Simulation summary

rock-salt barium sulphide by LDA → νH 0.270, longitudinal wave velocity of the polycrystalline aggregate 4.440 km s⁻¹, transverse sound velocity vt of the polycrystalline aggregate 2.492 km s⁻¹, Debye temperature from elastic wave velocities 262.4 K
ordered Ge0.5Si2.5N4 [Pm], biaxially strained by +1% in the (010) plane by HSE06@PBE → calculated Eg 5.5 eV
Pb3AsPO8 [R3m], at 2 GPa by LDA → lattice constant a 5.445 Å, c lattice constant 19.94 Å, crystallographic density Dx 8.326 g/cm^3, avg. NN distance rNN 1.802 Å, shortest O–neighbor distance in the first coordination shell 1.540 Å, d_max from O to its first coordination shell 1.700 Å
AlB5P6 [Cm], +0.8% uniaxial strain along [100] by PBE → mean atomic volume 13 Å³/atom
CoPdGeSi [Pm] by PET-OMat-S (machine-learned potential) → mean atomic volume 14 Å³/atom
Sr2TaSnO6 [P4/mmm], at a pressure of 2.5 GPa by PBEsol → calculated Eg 0.0 eV
Hg4SSe2Te [P3m1] by MACE-MPA-0 (machine-learned potential) (remark: without LO-TO splitting) → highest-frequency Γ mode without LO–TO splitting 227 cm⁻¹
yttrium indium oxide [R3c] by PBEsol (remark: without LO-TO splitting) → highest-frequency Γ mode without LO–TO splitting 578 cm⁻¹; vs experiment: YInO3 (P63cm): highest zone-centre phonon 611 cm⁻¹ (powder, 295 K, Raman)
NaCl-type thallium(I) iodide by r2SCAN → ⟨ε∞⟩ 5.300, mean long-wavelength refractive index 2.302, birefringence (ne − no) 0.000; vs experiment: TlI (Cmcm): electronic permittivity 7.7 (square of refractive index, labelled sodium D line), refractive index 2.78 (at 550 nm)
tetragonal PTO, biaxially strained by +1% in the (110) plane by optB88-vdW (remark: doubtful) → electron effective mass m* 0.90 m_0
rutile titania [P42/mnm], under uniaxial strain of +1% in the [001] direction by PBEsol → mean atomic volume 10 Å³/atom; vs experiment: unstrained TiO2 (P42/mnm): volume 10.39 Å³/atom (300 K, diffraction)
wurtzite magnesium sulphide, biaxially strained by +1.6% in the (0001) plane by PBE0@PBE → calculated Eg 5.0 eV
W3Mo [R-3m], +3.6% biaxial strain in the (11-20) plane by PBE → mean atomic volume 17 Å³/atom
L12 NbRu3 [Pm-3m], at a pressure of 7.5 GPa by LDA → mean atomic volume 14 Å³/atom
TlIn2 [P6/mmm] by vdW-DF-cx → mean atomic volume 28 Å³/atom
ordered Si0.5Sn0.5 [Pmma], biaxially strained by -0.75% in the (001) plane by GFN1-xTB (tight binding) → total energy per atom referenced to zero strain 0.799 meV per atom, direction-averaged in-plane stress σip (positive for tension) -0.549 GPa
HfNb3Si8 [C222] by PBE → formation energy -0.5 eV per atom
PdNi3Si4 [Pm], biaxially strained by -0.75% in the (001) plane by PBEsol → mean atomic volume 12 Å³/atom
Li2ZrTeO6 [R3], +0.8% biaxial strain in the (0001) plane by PBE → calculated Eg 2.8 eV; vs experiment: unstrained Li2ZrTeO6 (R3): band gap 4.06 eV
Li2Lu [Fd-3m] by WC → mean atomic volume 22 Å³/atom
4H-germanium by PBEsol → elastic tensor component C44 38.26 GPa, νH 0.217, empirically predicted hardness HV 6.720 GPa, longitudinal wave velocity of the polycrystalline aggregate 4.822 km s⁻¹, transverse sound velocity vt of the polycrystalline aggregate 2.899 km s⁻¹, Debye temperature from elastic wave velocities 336.8 K; vs experiment: Ge (Fd-3m): microindentation hardness 7.8 GPa, longitudinal speed of sound 5400 m/s, transverse speed of sound 3.1 km/s (293 K); Ge (cubic, Fd-3m): Poisson's ratio 0.278; Ge (phase not stated): Debye temperature 374 K (low temperature limit)
Al3PAs2 [Imm2], on the lattice of Ga3PAs2 by TPSS → hole eff. mass (directional harmonic avg.) 0.330 m_0
hcp Cd [P63/mmc], -4.5% biaxial strain in the (0001) plane by AM05 → mean atomic volume 20 Å³/atom; vs experiment: unstrained Cd (P63/mmc): volume 21.59 Å³/atom (diffraction)
In4B2N3P3 [P3m1] by LDA (remark: doubtful: it includes the strain energy of another functional's geometry) → formation energy 0.1 eV per atom
TiHfCN [R3m], on the lattice of TiTaCN by r2SCAN → avg. NN distance rNN 2.166 Å, average distance from the Hf site to its 6 nearest neighbors 2.218 Å
Pt5Pd3Pb2Ge2 [Pmm2], at a pressure of 4.5 GPa by PBE → mean atomic volume 17 Å³/atom
IrCo [R-3m], under uniaxial strain of +1.2% in the [0001] direction by PBE → net magnetic moment μ 0.0 μ_B/atom
Ga5AlN6 [Cm], biaxially strained by +4.5% in the (100) plane by PBEsol+D3(BJ) → hole eff. mass (directional harmonic avg.) 0.367 m_0
alpha-cobalt(II) sulfate, biaxially strained by +1.2% in the (100) plane by r2SCAN → net magnetic moment μ 0.5 μ_B/atom
Mg3Zn3S5Te [P3m1] by PET-OMAD-S (machine-learned potential) → mean atomic volume 22 Å³/atom
selenium [P3121], biaxially strained by -1.5% in the (0001) plane by PBE+D3(BJ) → mean atomic volume 24 Å³/atom; vs experiment: unstrained Se (P3121): volume 26.10 Å³/atom (diffraction)
ordered MgTe0.25Se0.75 [P-43m] by PBEsol+D3 → formation energy -1.1 eV per atom